First-principles data

1. ZnAu3 (Pm-3m): optB88-vdW (remark: without LO-TO splitting) highest optical phonon frequency at Γ 166 cm⁻¹
2. In8Ni2AuAg (P422): PET-OMat-S (machine-learned potential) (remark: without LO-TO splitting) highest optical phonon frequency at Γ 185 cm⁻¹
3. VHfN2 (R-3m): PET-OMAD-S (machine-learned potential) (remark: without LO-TO splitting) highest optical phonon frequency at Γ 593 cm⁻¹
4. wurtzite SiC, biaxially strained by -0.75% in the (0001) plane: PBEsol (remark: without LO-TO splitting) highest optical phonon frequency at Γ 833 cm⁻¹ [measured: unstrained SiC (3-layer polytype, F-43m): highest zone-centre phonon 795 cm⁻¹ (Raman)]
5. ordered ZnS0.6Se0.2Te0.2 (R3m): MACE-MPA-0 (machine-learned potential) (remark: without LO-TO splitting) highest optical phonon frequency at Γ 303 cm⁻¹
6. ice VIII (H2O) (I4_1/amd), biaxially strained by +0.5% in the (001) plane: PBE+D3(BJ) (remark: without LO-TO splitting) highest optical phonon frequency at Γ 3449 cm⁻¹ [measured: unstrained H2O (I41/amd): highest zone-centre phonon 3477 cm⁻¹ (powder, 100 K, Raman scattering)]
7. ordered In0.5Sc0.5N (P3m1), at the lattice parameters of InAlN2: LDA (remark: without LO-TO splitting) highest optical phonon frequency at Γ 701 cm⁻¹
8. 2H-WSe2: GFN1-xTB (tight binding) (remark: without LO-TO splitting) highest optical phonon frequency at Γ 311 cm⁻¹ [measured: highest zone-centre phonon 310 cm⁻¹ (resonant Raman scattering)]
9. ordered WS0.5Se0.5Te (P3m1), biaxially strained by -1.5% in the (0001) plane: rev-vdW-DF2 (remark: without LO-TO splitting) highest optical phonon frequency at Γ 389 cm⁻¹
10. SnCs4S4 (P-43m), biaxially strained by +3.6% in the (001) plane: PBEsol (remark: without LO-TO splitting) highest optical phonon frequency at Γ 316 cm⁻¹
11. SnTiCa2O6 (P4/mmm): MACE-MPA-0 (machine-learned potential) (remark: without LO-TO splitting) highest optical phonon frequency at Γ 807 cm⁻¹
12. LaSi2 (P6/mmm): PBE (remark: doubtful: differences from other cells or methods may come from unequal k-meshes, smearings or other settings; without LO-TO splitting) highest optical phonon frequency at Γ 374 cm⁻¹
13. tetragonal perovskite TiBaO3, biaxially strained by +1% in the (100) plane: r²SCAN (remark: without LO-TO splitting) highest optical phonon frequency at Γ 567 cm⁻¹ [measured: unstrained TiBaO3 (tetragonal perovskite, P4mm): highest zone-centre phonon 520 cm⁻¹ (powder, 300 K, Raman spectroscopy)]
14. ordered Cd0.5Hg0.5Se (P3m1), biaxially strained by -4.5% in the (11-20) plane, cell otherwise fixed: Stillinger-Weber (force field) (remark: without LO-TO splitting) highest optical phonon frequency at Γ 271 cm⁻¹
15. TiSiC2 (P6_3mc): PET-MAD-S 1.6 (machine-learned potential) (remark: without LO-TO splitting) highest optical phonon frequency at Γ 840 cm⁻¹
16. ordered Sn0.5Si1.5GeC (P3m1): GFN1-xTB (tight binding) (remark: without LO-TO splitting) highest optical phonon frequency at Γ 778 cm⁻¹
17. rock-salt TiC: PBEsol (remark: without LO-TO splitting) highest optical phonon frequency at Γ 542 cm⁻¹
18. tetragonal HfO2, shear strain of +1.5% between the [001] and [100] directions: PBEsol (remark: without LO-TO splitting) highest optical phonon frequency at Γ 675 cm⁻¹ [measured: unstrained HfO2 (monoclinic, P21/c): highest zone-centre phonon 774 cm⁻¹ (highest Raman-active mode, Raman spectroscopy)]
19. LiSbS2 (Pmmm): PBEsol (remark: without LO-TO splitting) highest optical phonon frequency at Γ 425 cm⁻¹
20. SnS2 (I-42d): r²SCAN (remark: without LO-TO splitting) highest optical phonon frequency at Γ 357 cm⁻¹ [measured: SnS2 (P-3m1): highest zone-centre phonon 339 cm⁻¹ (single crystal, room-temperature far-infrared reflectivity)]
21. Sb2S3 (C2/m), -1.5% biaxial strain in the (001) plane: r2SCAN+D3(BJ) (remark: without LO-TO splitting) highest optical phonon frequency at Γ 345 cm⁻¹
22. InTe (Fm-3m), biaxially strained by +0.5% in the (001) plane: PBE (remark: without LO-TO splitting) highest optical phonon frequency at Γ 83 cm⁻¹
23. Zr3Ta3Pb4 (Amm2): PET-OMat-S (machine-learned potential) (remark: without LO-TO splitting) highest optical phonon frequency at Γ 198 cm⁻¹
24. zinc-blende GaSb (F-43m): LDA (remark: without LO-TO splitting) highest optical phonon frequency at Γ 229 cm⁻¹ [measured: highest zone-centre phonon 226 cm⁻¹ (by Raman scattering, on a bulk sample)]